According to DFT (PBEsol), Zr₂Mo₂C₃Si (P6₃mc, no. 186) (-0.75% uniaxial deformation along [1-100]) has a N(E) within ~0.4 eV of EF of 0.372 states/eV per atom, an E_strained − E_unstrained of 0.741 meV per atom and an axial stress under uniaxial loading (tensile positive) of -2.440 GPa.
According to MACE-MPA-0 (machine-learned potential), MnBi (P6₃/mmc, no. 194) (at 4.5 GPa) has an average volume per atom of 21.3 Å³/atom. Experiment gives MnBi (P63/mmc) at ambient pressure a volume of 24.50 Å³/atom (diffraction).